Q: What does r2SCAN meta-GGA give for TbIn3F6 in R3?
A: The mean atomic volume is 20.4 Å^3/atom.

Task: estimate the r²SCAN+rVV10 result for LiBSe2 in I-42d.
Answer: modulus of rigidity 31 GPa and E-modulus 80 GPa

Q: What does r2SCAN meta-GGA give for TlBiS2 in R-3m?
A: The mean atomic volume is 27.3 Å^3/atom.
As measured, TlBiS2 (R-3m) has a volume of 26.59 Å³/atom (295 K, diffraction).

Q: What does HSE06 hybrid DFT give for ZnBe2N2 in P-3m1?
A: The formation enthalpy is -0.67 eV atom⁻¹.

Task: estimate the HSE06 hybrid DFT result for KMgI3 in Pnma.
Answer: calculated electronic band gap 4.26 eV

Task: estimate the r2SCAN meta-GGA result for DyTa3S6 in P6322.
Answer: modulus of rigidity 62 GPa and E-modulus 154 GPa

Task: estimate the r2SCAN meta-GGA result for Y2ZnGe3 in P6/mmm.
Answer: mass density 6.24 g/cm³, E_compound − E_competing phases 105 meV/atom, E_coh per atom 4.19 eV atom⁻¹ and density of states at the Fermi level 0.30 per eV per atom

Task: estimate the r2SCAN meta-GGA result for Ca4PtGa12 in Im-3m.
Answer: calculated electronic band gap 0.00 eV